Simulation summary

With DFT-HSE06, we obtain for Ba$_3$Dy$_2$P$_4$S$_{16}$ [Pbcn] a mean atomic volume of 25.6 Å³ per atom. Experimentally, it has a volume of 24.72 Å³/atom (293 K, diffraction).
With PBE0, we obtain for type-I clathrate Ba$_4$Au$_3$Ge$_{20}$ a mean atomic volume of 23.6 Å³ per atom. When Ba4Au3Ge20 (Pm-3n) is measured, the volume is 23.32 Å³/atom (diffraction).